First-principles data

- Sc6NbO12 (R-3), neutral Nb-on-Sc antisite defect, 38-atom cell, from the pure elements: DFT-r2SCAN formation energy -3.23 eV
- Ba7Bi3O2 (I4/mmm), neutral Bi vacancy (12-fold site), 24-atom cell: DFT-r2SCAN density of states within about 0.4 eV of the Fermi level 0.681 states/eV per atom
- (10-10) YAlSi surface (P-62m), 18.1 Å film: r2SCAN+SOC theoretical band gap 0.00 eV
- TiSn3S2Se6 (P3m1), neutral Se-on-S antisite (site 2 of 2), 36-atom cell: HISS theoretical widest gap near the Fermi level 1.063 eV, theoretical gap between filled and empty levels 1.063 eV
- Co3Al (Fm-3m): PBEsol+DMFT largest lasting moment of a d shell in the paramagnet 1.590 μB, largest instantaneous moment of a d shell 1.868 μB
- karrooite (magnesium dititanate) (Cmcm): LAK (remark: doubtful: it includes the strain energy of another functional's geometry) formation energy -3.35 eV/atom [experiment: formation enthalpy -2509 kJ/mol (298 K, NIST-JANAF thermochemical tables)]
- Bi2S2Te (R-3m), sheet, 1 layer: MACE-MPA-0+D3(BJ) (machine-learned potential) cleavage energy 0.30 J/m2
- TiCoPtAl (R3m), Sc substitutional on Ti, 1 in 8: r2SCAN+rVV10 substitution energy 0.12 eV
- BaLaCuO4 (Fmm2): PBEsol+DMFT largest lasting moment of a d shell in the paramagnet 0.179 μB, largest instantaneous moment of a d shell 0.931 μB, mass enhancement of the quasiparticles 1.364
- LaRu2Ga2B (P4/mmm), Cd substitutional on Ga, 1 in 8: r2SCAN+SOC (remark: doubtful: it includes the strain energy of another functional's geometry) substitution energy 1.24 eV
- (110) Fe2IrAl3 surface (P4/mmm), 8.2 Å film: DFT-PBEsol mean distance to the nearest neighbour 2.481 Å, distance between the film's outermost nuclei 6.617 Å, shortest distance between two atoms 2.447 Å
- TiAu9 (C2/m): SG4 theoretical band gap 0.00 eV